Simulation summary

| compound | symmetry | system | theory | remark | result | experiment |
|---|---|---|---|---|---|---|
| tetragonal rutile vanadium dioxide | - | +4.5% [001]/[100] shear strain | SevenNet-l3i5 (machine-learned potential) | - | strain energy Es 5.323 meV/atom; shear component of the stress tensor 3.670 GPa | - |
| Co₃Cu | Pmmn | - | EAM (force field) | - | Voigt–Reuss–Hill shear modulus 65.19 GPa; Hill-averaged Young's modulus 173.6 GPa; ω_max(Γ) of the simulation cell 310.2 cm^-1; isotropic Poisson ratio (VRH) 0.332; polycrystalline longitudinal sound velocity 5.411 km/s; transverse elastic wave velocity in the polycrystal 2.715 km/s | - |
| LaY₂Al₃O₉ | Cm | - | evGW@r2SCAN | - | theoretical smallest direct gap 4.813 eV | - |
| CdIn₇ | Fm-3m | - | GAM | - | mean atomic volume 27.0 A^3/atom | - |
| Mn₃Fe₂Ni | P3m1 | - | WC | - | magnetization M 2.47 μB/atom | - |
| FrKNaP | P-3m1 | - | HSE06 | doubtful: two programs disagree under PBEsol | isotropic Poisson ratio (VRH) 0.211 | - |
| NiTi | P-3 | (0001)-plane biaxial strain: -1% | HSE06 | - | theoretical band gap Eg 0.00 eV | unstrained NiTi (austenite, Pm-3m): band gap 0 eV (metallic, no gap) |
| Ca₃In₂O₆ | I4/mmm | at 12 GPa | r2SCAN+D4 | - | mean atomic volume 13.2 A^3/atom | - |
| Zr₂Sn | P6₃/mmc | using the Ti₂Sn cell parameters | HSE06 | - | single-crystal elastic constant C44 88.85 GPa; isotropic Poisson ratio (VRH) 0.301; polycrystalline longitudinal sound velocity 6.455 km/s; transverse elastic wave velocity in the polycrystal 3.441 km/s; Debye temperature (elastic) 437.3 K | - |
| W₂AuAl | I4/mmm | - | MACE-MPA-0 (machine-learned potential) | - | single-crystal elastic constant C11 300.9 GPa; single-crystal elastic constant C12 322.2 GPa; single-crystal elastic constant C13 179.3 GPa; single-crystal elastic constant C33 348.1 GPa; single-crystal elastic constant C44 87.14 GPa | - |
| V₆C₃B | R3 | - | vdW-DF-C09 | - | N(E) within ~0.2 eV of EF 0.553 states/eV per atom | - |
| alpha-tin monoselenide | - | +1.5% [001] uniaxial strain | HSE06 | - | theoretical smallest direct gap 1.440 eV | unstrained SnSe (orthorhombic (GeS-type, Pnma)): smallest direct gap 1.07 eV (single crystal, 20 K, photoreflectance) |
| ordered Hg₀.₆Zn₀.₄Te | R-3m | - | SG4 | doubtful: it includes the strain energy of another functional's geometry | formation energy per atom -0.09 eV/atom | - |
| zinc indium selenide | P-42m | - | PBEsol+D3(BJ) | - | mean atomic volume 25.3 A^3/atom | ZnIn2Se4 (I-4): volume 26.60 Å³/atom (diffraction) |
| Hf2Sn | I4/mmm | - | WC | doubtful: the average over energy may be far from the value at the Fermi level itself, and can even change the other way | N(E) within ~0.2 eV of EF 0.508 states/eV per atom | - |
| Mg₂Nb₂Sc | I4/mmm | using the Mg₂Hf₂Sc cell parameters | r2SCAN | - | single-crystal elastic constant C33 55.19 GPa; single-crystal elastic constant C44 62.44 GPa; isotropic Poisson ratio (VRH) 0.254; polycrystalline longitudinal sound velocity 4.707 km/s; transverse elastic wave velocity in the polycrystal 2.704 km/s; Debye temperature (elastic) 318.2 K | - |
| W₂PtAl₃ | R-3m | - | EAM (force field) | doubtful: it relaxed to a cell whose proportions differ from the given one's by over 8% | single-crystal elastic constant C44 65.12 GPa; isotropic Poisson ratio (VRH) 0.356; polycrystalline longitudinal sound velocity 5.056 km/s; transverse elastic wave velocity in the polycrystal 2.389 km/s; Debye temperature (elastic) 317.8 K | - |
| HfTa₂S₂Se₄ | P3m1 | - | LDA | doubtful: it includes the strain energy of another functional's geometry | formation energy per atom -1.04 eV/atom | - |
| Sb₈S₉ | R-3m | -0.8% [1-100] uniaxial strain | optPBE-vdW | - | mean atomic volume 26.4 A^3/atom | - |
| Cd₂Mn₂SSe₃ | P1 | +2.4% [001] uniaxial strain | GW (G0W0 from r2SCAN) | - | theoretical band gap Eg 2.20 eV | - |
| Cs2SnF2Br2Cl2 | Fmmm | on the lattice of Cs2GeF2Br2Cl2 | r2SCAN | - | theoretical smallest direct gap 3.135 eV | - |
| UPd2Si2 | I4/mmm | - | r2SCAN-L | doubtful: it includes the strain energy of another functional's geometry | formation energy per atom -0.66 eV/atom | - |
| SnMn3STe3 | P3m1 | - | PBEsol | - | magnetization M 1.87 μB/atom | - |
| Ba₂IrCuO₆ | I4/m | - | vdW-DF-C09 | doubtful: a missing or small moment may come from starting with too little spin, or none | magnetization M 0.00 μB/atom | - |